Calculated properties

1. layered hexagonal AlN [P63/mmc]: DFT-PBEsol (remark: without LO-TO splitting) highest zone-center phonon 690 cm⁻¹; vs measured: AlN (F-43m): highest zone-centre phonon 646 cm⁻¹ (film, infrared spectroscopic ellipsometry)
2. Fe3CoNi [Fmm2]: PET-OMat-S (machine-learned potential) (remark: without LO-TO splitting) highest zone-center phonon 289 cm⁻¹
3. Ni$_{5}$Fe$_{2}$ [C2/m]: MEAM (force field) (remark: without LO-TO splitting) highest zone-center phonon 294 cm⁻¹
4. ordered GeS$_{0.5}$Se$_{0.5}$ [R$\bar{3}$m], pressure: 0.5 GPa: DFT-PBE (remark: without LO-TO splitting) highest zone-center phonon 192 cm⁻¹